| formula | space group | case | experiment | method | remark | result |
|---|---|---|---|---|---|---|
| LiLaV₂O₇ | I4̄m2 | under uniaxial strain of +3% in the [110] direction | - | r²SCAN | - | m_e* 0.50 m₀ |
| V2S3Te | P3m1 | - | - | PBE+D3(BJ) | - | net magnetic moment μ 0.25 μ_B/atom |
| GeCrTe3 | - | sheet, +2% biaxial strain in its plane | - | GGA-PBE | - | E_vac − E_CBM 4.60 eV |
| Tl₂TeCl₆ | Fm3̄m | under uniaxial strain of -1% in the [001] direction | - | LDA | - | density 5.393 g/cm^3; mean nearest-neighbor separation 2.720 Å; distance from tellurium to the closest atom in its first coordination shell 2.512 Å; longest Te bond length in the first coordination shell 2.518 Å; mean ε_trans 0.367 % |
| MgLaYO₄ | I4mm | in the MgLaScO₄ lattice | - | r²SCAN | - | m_e* 0.53 m₀ |
| SiGe₅N₈ | Pm | -0.8% biaxial strain parallel to (001) | - | RPBE | - | m_e* 0.33 m₀ |
| GeSiO₄ | I4₁md | in the SnSiO₄ lattice | - | LDA | - | m_e* 0.18 m₀ |
| Mo₃Te | Fm3̄m | - | - | GGA-PBEsol | doubtful | mean magnitude of the group velocity on the Fermi surface 2.712 10⁵ m/s |
| AgCu | P4/mmm | under uniaxial strain of +1.5% in the [001] direction | - | r²SCAN | doubtful: the k-mesh, or the interpolation on it, may be too coarse | energy difference ΔE with respect to the unstrained lattice 0.669 meV per atom; uniaxial stress (tension positive) 1.104 GPa |
| FePO4 | Cmcm | -2% biaxial strain in the (001) plane | unstrained FePO4 (P3121): volume 13.66 Å³/atom (293 K, diffraction) | GGA-PBE | - | cell volume per atom 11.0 Å^3/atom |
| half-Heusler TaFeSb | F-43m | - | - | HSE06 | - | theoretical minimum vertical band gap 2.385 eV |
| Ba₂HfNbO₆ | P4/mmm | - | - | GGA-PBEsol | - | DOS within ~0.2 eV of E_F 0.232 states/eV per atom; arithmetic mean of the Voigt and Reuss shear moduli 101.4 GPa; VRH Young's modulus 255.9 GPa; second-order elastic constant C11 355.8 GPa; second-order elastic constant C12 90.87 GPa; second-order elastic constant C13 94.79 GPa |
| InGa₂AlO₆ | Cm | under uniaxial strain of +2% in the [010] direction | - | HSE06@PBE | - | theoretical E_gap 3.94 eV |
| WReS₂Se₂ | P6̄m2 | - | - | optB88-vdW | - | formation enthalpy -0.54 eV per atom |
| bismuth sulfobromide | - | two-dimensional crystal | - | r²SCAN | - | m_e* 0.15 m₀ |
| Zn6SSe3Te2 | P3m1 | at 4.5 GPa | - | optB88-vdW | - | direction-averaged hole mass m_h (harmonic mean) 0.260 m₀ |
| Ge4Si | Imma | - | - | GFN1-xTB (tight binding) | - | cell volume per atom 23.8 Å^3/atom |
| NiAg₃ | P4/mmm | - | - | MACE-MPA-0 (machine-learned potential) | - | lowest zone-center optical phonon frequency (negative if imaginary) 79.00 1/cm |
| Ta₃NbO₁₀ | Pm | - | - | GGA-PBEsol | - | direction-averaged hole mass m_h (harmonic mean) 1.899 m₀ |
| TaTiSe₂Te₂ | P3m1 | - | - | r²SCAN+rVV10 | - | DOS within ~0.2 eV of E_F 0.537 states/eV per atom |
| Pt₃NiSi₄ | Pm | +3% biaxial strain parallel to (001) | - | GGA-PBE | - | lattice parameter a 5.668 Å; unit-cell parameter b 3.678 Å; c-axis lattice parameter 5.775 Å; density 10.43 g/cm^3; mean nearest-neighbor separation 2.396 Å; distance from nickel to the closest atom in its first coordination shell 2.371 Å |
| SnSeTe | P3m1 | - | - | optB88-vdW | - | DOS within ~0.2 eV of E_F 0.600 states/eV per atom; mean magnitude of the group velocity on the Fermi surface 6.838 10⁵ m/s |
| Cu₁₂Sn₃Sb | Pmm2 | +0.75% biaxial strain parallel to (001) | - | r²SCAN | doubtful | energy difference ΔE with respect to the unstrained lattice 0.569 meV per atom |
| CaGa2Al2 | Imm2 | - | - | GGA-PBEsol | - | DOS within ~0.2 eV of E_F 0.267 states/eV per atom |